Simulation summary

- AgLuKFrCl6 [F-43m, no. 216]: PBEsol (remark: without LO-TO splitting) highest zone-center phonon frequency 301 cm-1
- TaLi3Se4 [I-42m, no. 121]: HSE06 calculated smallest direct gap 3.410 eV, hole mass (harmonic mean over directions) 1.304 m_e
- Al3InSTe5 [Cm, no. 8], pressurized to 1.5 GPa: rVV10 volume 29 Å³/atom
- NiMg2Sr [Cmcm, no. 63]: r2SCAN density 3.349 g/cm³, mean distance to the nearest neighbour 2.815 Å, lattice constant a 4.287 Å, lattice constant b 11.18 Å, lattice constant c 8.063 Å, mean distance from the Ni site to its 9 nearest neighbours 2.886 Å
- Ni2ZrAs2 [I4/mmm, no. 139]: PBEsol volume 15 Å³/atom
- BaAl2Sn2O8 [P-3]: r2SCAN bulk modulus 77 GPa
- PtCo4Ir3 [P4mm, no. 99]: MACE-MPA-0 (machine-learned potential) volume 13 Å³/atom
- AuZnNi8Lu2 [P-4m2, no. 115]: N12 density of states within about 0.4 eV of the Fermi level 0.911 states/eV per atom
- LaZr2Al [Cmcm]: HSE06 formation energy -0.2 eV/atom
- C2H18CdN2O12S2 [P-1], at 1.5 GPa: rVV10 mean electron effective mass 0.81 m_e
- SnMgGeO5 [C2/c, no. 15]: SevenNet-l3i5 (machine-learned potential) lowest optical phonon at the zone centre (negative if imaginary) -103.0 cm⁻¹
- SrP2 [P21/m]: PBEsol volume 22 Å³/atom
- C10H6Tl2F4N4 [C2/m, no. 12], pressurized to 2 GPa: DD-r2SCANH calculated smallest direct gap 3.901 eV
- Al12RhCu [R-3, no. 148]: PBEsol volume 15 Å³/atom
- Ti3Co5Al2 [P4/mmm], -1.2% biaxial strain in the (001) plane: WC calculated band gap 0.0 eV
- AgSc5S8 [F-43m, no. 216], (111) plane strained biaxially by +0.5%: SevenNet-l3i5 (machine-learned potential) volume 22 Å³/atom
- BiIn [P4/mmm, no. 123]: TASK (remark: doubtful) mean Fermi velocity 9.453 10⁵ m/s
- Cu5S4Te [I-4, no. 82]: MACE-MPA-0 (machine-learned potential) formation energy -0.2 eV/atom
- CoZr2Sb [P2_1/m, no. 11]: LDA density of states within about 0.2 eV of the Fermi level 0.812 states/eV per atom
- Ni6Ca2SiC [R-3m, no. 166]: PBEsol formation energy -0.3 eV/atom
- Ni6CrSi [P4/mmm, no. 123]: MACE-MPA-0 (machine-learned potential) lowest optical phonon at the zone centre (negative if imaginary) 135.2 cm⁻¹
- Al4InMn5 [P4/mmm, no. 123]: PBEsol density 6.152 g/cm³, mean distance to the nearest neighbour 2.597 Å, lattice constant a 2.779 Å, lattice constant c 17.38 Å, mean distance from the Mn site to its first shell of neighbours 2.678 Å
- Au3Al5 [Pmmm]: MACE-MPA-0 (machine-learned potential) formation energy -0.2 eV/atom
- RuTi7 [I4/mmm, no. 139]: HSE06 volume 16 Å³/atom
- Mn2B [I4/mcm, no. 140], +1.5% [100] uniaxial strain: WC density of states within about 0.2 eV of the Fermi level 0.808 states/eV per atom
- TaZrSrBaO6 [P4/nmm, no. 129]: GAM (remark: doubtful: it includes the strain energy of another functional's geometry) formation energy -2.6 eV/atom
- A15 IrTi3, +0.75% [110] uniaxial strain: r2SCAN energy relative to the unstrained cell -1.783 meV/atom, uniaxial stress, positive in tension -0.684 GPa
- Ni2Ag3Mo5 [Cm, no. 8], pressurized to 10 GPa: HSE06 volume 14 Å³/atom
- PtNiCo8Ir2 [C2, no. 5]: PET-OMat-S (machine-learned potential) formation energy 0.0 eV/atom
- TaLaSr2O6 [R-3, no. 148]: SevenNet-l3i5 (machine-learned potential) shear modulus (Hill average) 46.36 GPa, Young's modulus (Hill average) 122.7 GPa, elastic constant C11 205.4 GPa, elastic constant C12 97.40 GPa, elastic constant C13 68.14 GPa, elastic constant C33 172.1 GPa
- GdCsO2 [P6_3/mmc, no. 194], (0001) plane strained biaxially by +3%: HSE06 largest spin moment on one atom 6.846 μB
- verbeekite (PdSe2): rVV10 volume 22 Å³/atom; vs experimental value: PdSe2 (Pbca): volume 21.20 Å³/atom (diffraction)